Calculations on CsFeO2 (I-42d) with r2SCAN meta-GGA yield a V/N of 18.4 Å³ per atom.
With r2SCAN meta-GGA, we obtain for YPdIn2 (Cmcm) a V/N of 22.0 Å³ per atom.
Calculations on Sc4Ru3Cl2 (I4/mmm) with r2SCAN+rVV10 yield a V/N of 17.7 Å³ per atom.
With r2SCAN meta-GGA, we obtain for TbTl8 (I4/mmm) a V/N of 28.6 Å³ per atom.
Calculations on NaAl2Ge2 (P-3m1) with r2SCAN meta-GGA yield a V/N of 22.0 Å³ per atom.
Calculations on RbZnAs (P-6m2) with r2SCAN meta-GGA yield a V/N of 28.4 Å³ per atom.
With r2SCAN+rVV10, we obtain for bismuthyl iodide (BiOI) (Pnma) a V/N of 25.5 Å³ per atom. Experiment gives BiOI (P4/nmm) a volume of 24.16 Å³/atom (diffraction).
With HSE06 hybrid DFT, we obtain for CaZnPH (P3m1) a V/N of 16.1 Å³ per atom.
Calculations on NbPtSn (P63mc) with r2SCAN meta-GGA yield a V/N of 18.1 Å³ per atom.
With r2SCAN meta-GGA, we obtain for lanthanum oxytelluride (La2O2Te) (I4/mmm) a V/N of 22.5 Å³ per atom. Experimentally, it has a volume of 22.26 Å³/atom (diffraction).
With r2SCAN+rVV10, we obtain for AsSI (P21/c) a V/N of 29.1 Å³ per atom.
Calculations on ZnIn2P2O7 (P-421m) with r2SCAN meta-GGA yield a V/N of 17.5 Å³ per atom.